Calculated properties

HSE06 hybrid DFT gives La3Pb7 (Cmmm) a V/N of 30.9 A^3/atom.
Measurements on unstrained C4H3N3 (Pc) find a volume of 10.74 Å³/atom (158 K, diffraction). r2SCAN+D3(BJ)-ATM gives C4H3N3 (Pc) (+3% uniaxial deformation along [001]) a V/N of 10.6 A^3/atom.
MACE-MPA-0 (machine-learned potential) predicts that Ge1 O4 U1 (I41/amd) has a formation energy from the elements of -2.59 eV/atom.
mBEEF predicts that Al1 Mg2 Pd1 (P4/mmm) (-1.2% uniaxial deformation along [100]) has a DOS within ~0.2 eV of E_F of 0.326 states/eV per atom, an average v_F of 9.446 10⁵ m/s, an elastic strain energy of -0.087 meV/atom and a uniaxial stress σ (positive in tension) of -0.223 GPa.
v2-sregTM predicts that Ge1 Ni4 Si3 Zr3 (Imm2) (biaxially strained by -3% in the (001) plane, cell otherwise fixed) has a DOS within ~0.4 eV of E_F of 0.381 states/eV per atom.
HSE06 hybrid DFT gives Cs2SnPbSe6 (P1) (-2% biaxial strain in the (001) plane) (remark: doubtful: it relaxed to a cell whose proportions differ from the given one's by over 8%) a V/N of 37.4 A^3/atom.
WC predicts that O2 Pr2 Se1 (P-3m1) (in the unit cell of Pr2O2S) has a DOS within ~0.2 eV of E_F of 2.428 states/eV per atom, a spin polarization around the Fermi energy of 100 % and a largest on-site spin moment of 1.895 μB.
HSE06 hybrid DFT predicts that Au2 Lu1 (P6/mmm) (+3.6% uniaxial deformation along [0001]) has a V/N of 21.6 A^3/atom.